Computed values

crystal	symmetry	case	theory	remark	work function [eV]	experiment
ReSTe	No. 160	ultrathin sheet, 1L	DFT (PBEsol)	doubtful	4.72	-
PtSn4	No. 68	(001)-oriented surface, 12.8-Å-thick slab	DFT (PBEsol)	-	4.30	PtSn4 (orthorhombic PtSn4, Ccce): work function = 4.7 eV (film, (010) face, photoemission secondary electron cut-off)